DFT results

A neutral vacant selenium site (Va_Se) in Cd2SeTe in P3m1, No. 156 (relative to the pure elements, supercell of 36 atoms) was studied in PBE+D4 (remark: doubtful: it includes the strain energy of another functional's geometry), where its E_f equals 2.69 eV.
Within DFT-PBEsol, the (110) facet of Mn2CoPd in P4/mmm, No. 123 (6.2 Å thick film) is found to have a magnetization M of 2.20 μB/atom.
Within DFT (LDA), NiSi2 in Fm-3m is found to have a density of states N(E) averaged over approximately EF ± 0.2 eV of 0.305 states/eV per atom and an average vF of 6.982 10⁵ m/s.
Within DFT-PBEsol, the (010) facet of Ga2AlSb3 in Imm2, No. 44 (19.5 Å thick film) is found to have a CBM depth below vacuum of 4.14 eV.
Within MACE-MPA-0 (machine-learned potential), TlInTe5 in I-4, No. 82 is found to have a volume per atom of 36.1 Å3/atom.
Within DFT-r2SCAN, the (11-20) surface of MnZnS2 in P3m1 (7.7 Å film) (remark: not the ground state) is found to have an ionization potential of 5.42 eV.
CoNiGeSi in Pmn21, No. 31 was studied in DFT-PBE, where its density of states N(E) averaged over approximately EF ± 0.2 eV equals 0.367 states/eV per atom.
HfZr3C4 in Cmmm, No. 65 ((110) biaxial strain, ε∥ = -2.4%) was studied in DFT-PBEsol, where its density of states N(E) averaged over approximately EF ± 0.4 eV equals 0.150 states/eV per atom.
Within DFT (LDA), Ga substituting for Al in Ti2AlN in P63/mmc (25% Ga) is found to have a density of states N(E) averaged over approximately EF ± 0.4 eV of 0.440 states/eV per atom.
The (0001) surface of hexagonal La2O3 in P-3m1 (18.1 Å film) was studied in DFT (LDA), where its surface energy γ equals 0.96 J/m².
The (010) facet of monoclinic Li2ZrO3 in C2/c, No. 15 (13.6 Å thick film) was studied in MACE-MPA-0 (machine-learned potential), where its surface energy γ equals 2.08 J/m².
Within DFT (LDA), antimony incorporated on the silicon sublattice (Sb_Si) (next to 3 C) in GeSi3C3Sn in P3m1, No. 156 (1 in every 12 substituted) (remark: doubtful: it includes the strain energy of another functional's geometry) is found to have a substitution energy E_sub of 2.28 eV.
A neutral In vacancy (site 3 of 3) in In3GaSe4 in P3m1 (32-atom cell, from the pure elements) was studied in SevenNet-0 (machine-learned potential) (remark: doubtful: it includes the strain energy of another functional's geometry), where its E_f equals 1.54 eV.
Within DFT (LDA), an atomically thin sheet of BN in P-6m2, No. 187 (number of layers: 2) is found to have a cleavage energy Ecl of 0.16 J/m².
Within HSE06@PBE, GaAlO3 in Cm, No. 8 is found to have a computed largest eigenvalue gap in the neighborhood of the Fermi level of 4.671 eV and a computed energy gap between occupied and unoccupied states of 4.671 eV. When GaAlO3 (alloy, R-3c) is measured, the band gap is 6.45 eV (film, XPS energy-loss onset).
A neutral vacant nitrogen site (Va_N) in zincblende GaN (N-rich limit, 32-atom supercell) was studied in PET-OMat-S (machine-learned potential), where its E_f equals 2.69 eV.
KH in Fm-3m, No. 225 was studied in B3LYP, where its computed band-gap energy equals 5.04 eV.
Within r2SCAN+rVV10, Bi substituting for Te (site 2 of 4) in PbSn4SeTe4 in Fmm2 (1 in 12) (remark: doubtful: the moment doesn't fit the electron count, so bands are partly filled on this k-mesh) is found to have a net spin magnetisation per cell of 0.539 Bohr magnetons and a maximum local spin moment of 0.120 Bohr magnetons.
Within DFT-HSE06, the (100) facet of TiCrO4 in Pmn21, No. 31 (8.7 Å thick film) is found to have a maximum local spin moment of 2.223 Bohr magnetons.
Within DFT (LDA), an atomically thin sheet of CrSiTe3 in R-3, No. 148 (thickness 1 layer) is found to have an electron band mass of 0.61 m₀.
spinel CoCr2O4 was studied in DFT-r2SCAN, where its maximum local spin moment equals 2.846 Bohr magnetons.
Within DFT-PBE, the (110) surface of NbMo in I41/amd (6.7 Å film) is found to have a workfunction of 4.17 eV.
Within DFT-PBEsol, an atomically thin sheet of Hg2Sb2Se5S (remark: doubtful) is found to have a CBM depth below vacuum of 4.91 eV.
The (11-20) facet of Al5P2As3 in R3m, No. 160 (8.0 Å thick film) was studied in rSCAN (remark: doubtful: it includes the strain energy of another functional's geometry), where its surface energy γ equals 0.89 J/m².
Within PBE0@PBE, an atomically thin sheet of HfSSe in Cm, No. 8 (number of layers: 2) is found to have an ionization potential of 6.65 eV.
Within r2SCAN+rVV10, a neutral lead-on-tellurium antisite (Pb_Te) in rocksalt PbTe (Pb-rich limit, 32-atom supercell) (remark: doubtful: it includes the strain energy of another functional's geometry) is found to have an E_f of 1.39 eV.
Within PET-OMat-S (machine-learned potential), the (110) facet of thortveitite-type Mg2As2O7 in C2/m, No. 12 (10.2 Å thick film) is found to have a surface energy γ of 0.46 J/m².
Within PET-OMAD-S+D3(BJ) (machine-learned potential), BeBrCl in Ima2 is found to have an enthalpy of mixing ΔH_mix from the Ibam end members BeCl2 and BeBr2 of 2.140 meV/atom.
Ti3Al2N5 in C2/m was studied in DFT-r2SCAN, where its computed band-gap energy equals 0.00 eV.
Within DFT-PBE, LiPbOI in C2/m, No. 12 is found to have an E_form of -1.25 eV atom⁻¹.
The (110) facet of B2 MgAu (6.9 Å thick film) was studied in MACE-MPA-0 (machine-learned potential), where its surface energy γ equals 0.71 J/m².
Within DFT (LDA), a neutral Zn vacancy in MgZnO2 in P3m1 (36-atom cell) is found to have a net spin magnetisation per cell of 2 Bohr magnetons and a maximum local spin moment of 0.223 Bohr magnetons.